According to LAK, a sheet of BiSc5Se2Te7 has a harmonic average of the effective mass of holes over crystal directions of 0.370 m_e.

In the lab, unstrained InFeO3 (P63/mmc) shows a volume of 11.67 Å³/atom (296 K, diffraction). According to GGA-PBEsol, LiNbO3-type InFeO3 (+1% equibiaxial strain in (11-20)) (remark: not the ground state; doubtful) has an atomic volume of 11 Å3/atom.

According to GGA-PBE, ZnGePSb [Pmm2] (on the lattice of ZnSiPSb) (remark: doubtful) has a D(E) averaged from about 0.2 eV below to about 0.2 eV above E_F of 0.175 states/eV per atom.

In experiments on Ga0.75Al0.25As (alloy, F-43m), the band gap is 1.81 eV (film, 300 K, direct, reflectivity). At the PBE0+D4 level, Ga3AlAs4 [P-4m2] (-1% biaxial strain in the (001) plane) shows a theoretical E_g of 2.3 eV.

At the GGA-PBEsol level, Pt2PbSi [Pmc21] shows an atomic volume of 19 Å3/atom.

According to LDA, Zn2SnGeO6 [R3] (+3% [0001] uniaxial strain) has a theoretical smallest direct gap of 1.181 eV.

At the GGA-PBEsol level, Al4PAs3 [Amm2] shows a formation energy per atom of -0.5 eV per atom.

At the rev-vdW-DF2 level, NbMoSe2Te2 [P-6m2] (+2% biaxial strain in (0001), no Poisson relaxation) shows an average distance from each atom to its closest neighbor of 2.685 angstrom, a shortest center-to-vertex distance in the Mo coordination polyhedron of 2.736 angstrom and a longest Mo–neighbour distance in the first coordination sphere of 2.736 angstrom.

According to GGA-PBEsol, Pb2ZrSnO6 [Pmm2] has a harmonic average of the effective mass of holes over crystal directions of 0.633 m_e.

According to LDA, Sn2CSi5 [Cmm2] (at 4 GPa) has an atomic volume of 19 Å3/atom.

At the GGA-PBE level, Li3HgB4C4 [P2/m] shows a calculated density of 4.521 g/cm3, an average distance from each atom to its closest neighbor of 1.904 angstrom, a cell length a of 4.753 angstrom, a b lattice parameter of 2.758 angstrom, a c lattice constant of 8.761 angstrom and a β (conventional cell) of 90.36 deg.

Experimentally, unstrained InSb (F-43m) has a volume of 33.85 Å³/atom (diffraction). At the PET-OMAD-S (machine-learned potential) level, β-tin-type InSb [I-4m2] (-0.5% biaxial strain in the (001) plane) shows an atomic volume of 27 Å3/atom.

According to GGA-PBE, Sc2InHf2N5 [R-3m] (under uniaxial strain of +2% in the [11-20] direction, other dimensions fixed) has an E(ε) − E(0) of 5.232 meV/atom and a uniaxial tensile stress (negative in compression) of 6.466 GPa.

According to GGA-PBEsol, Zn2TaNb3Ge4Sb2 [I4mm] has a theoretical E_g of 0.0 eV.

At the TPSS level, BaSrH4 [P4/mmm] shows an electron effective mass m* of 0.53 m_e.

At the GGA-PBE level, AsAlO3 [R3m] (at p = 4.5 GPa) shows an atomic volume of 11 Å3/atom.

According to GGA-PBE, Cu2GaAlO4 [P-3m1] (+2.4% equibiaxial strain in (0001)) has a theoretical smallest direct gap of 1.985 eV.

At the GGA-PBEsol level, a sheet of FePTe3 (uniaxial ΔL/L_0 = +2% along the in-plane direction orthogonal to a shortest lattice vector) shows an E_vac − E_VBM of 4.7 eV.

At the PET-OMAD-S (machine-learned potential) level, CsRbCu2Hf2N4 [I-42m] (+0.5% equibiaxial strain in (001)) shows an atomic volume of 19 Å3/atom.

According to r²SCAN, Sr3ZrTi2O9 [P4/mmm] (+2% biaxial strain in (110), no Poisson relaxation) has an average distance from each atom to its closest neighbor of 2.157 angstrom, a shortest center-to-vertex distance in the Ti coordination polyhedron of 1.949 angstrom and a longest Ti–neighbour distance in the first coordination sphere of 2.026 angstrom.

In the lab, unstrained TiO2 (anatase, I41/amd) shows an electron mass of 1 m_e (approximate). According to GFN1-xTB (tight binding), TiO2-II (+2% [010] uniaxial strain) (remark: doubtful) has an electron effective mass m* of 5.12 m_e.

According to LDA, Mo2Se3Te [Pmn21] (remark: doubtful) has an electron effective mass m* of 0.49 m_e.

According to GGA-PBEsol, SrCaMn2O6 [Fm-3m] (remark: not the ground state) has a calculated density of 5.223 g/cm3, an average distance from each atom to its closest neighbor of 2.034 angstrom, a cell length a of 7.514 angstrom and a ⟨d⟩ from the Mn site to its 6 NNs of 1.878 angstrom.

According to PET-OMAD-S (machine-learned potential), GaAlAsSb [I212121] has a formation energy per atom of -0.2 eV per atom.

At the GGA-PBEsol level, Nb4AsP3 [C2] (+1.6% equibiaxial strain in (001)) shows an E(ε) − E(0) of 10.63 meV/atom and a mean in-plane normal stress in the tension-positive convention of 6.629 GPa.

As measured, NiSi (Pnma) has a = 5.186, b = 3.331, c = 5.625 Å (powder X-ray diffraction, on the paper's own axes) and a density of 5.99 g/cm³. At the GGA-PBEsol level, MnP-type NiSi [Pnma] shows a cell length a of 5.117 angstrom, a b lattice parameter of 3.352 angstrom, a c lattice constant of 5.506 angstrom, a calculated density of 6.102 g/cm3 and an average distance from each atom to its closest neighbor of 2.265 angstrom.

According to GGA-PBE, AlIn2N3 [P-3m1] (lattice fixed to that of AlSc2N3) has a lowest ω_opt(Γ) (< 0 if imaginary) of 130.2 cm⁻¹.

At the revPBE level, Li2InSb [P4/mmm] (+2.4% biaxial strain in (001), no Poisson relaxation) (remark: doubtful) shows a D(E) averaged from about 0.2 eV below to about 0.2 eV above E_F of 0.303 states/eV per atom and an avg. Fermi velocity v_F of 9.525 10⁵ m/s.

When CuI (P63mc) is measured, the volume is 28.51 Å³/atom (diffraction). At the PBE+D3(BJ) level, wurtzite CuI shows an atomic volume of 27 Å3/atom.

According to PBE+D3(BJ), ZrPtS4 [P2/m] (under uniaxial strain of +3% in the [001] direction, other dimensions fixed) has a theoretical smallest direct gap of 0.860 eV.

At the PBE+D3 level, Al2TeSe [R3m] shows a formation energy per atom of -0.5 eV per atom.

In experiments on CdTe (P63mc), the band gap is 1.47 eV (film, UV-Vis absorption). According to GGA-PBEsol, hexagonal CdTe (-0.5% equibiaxial strain in (0001)) has a theoretical E_g of 0.7 eV.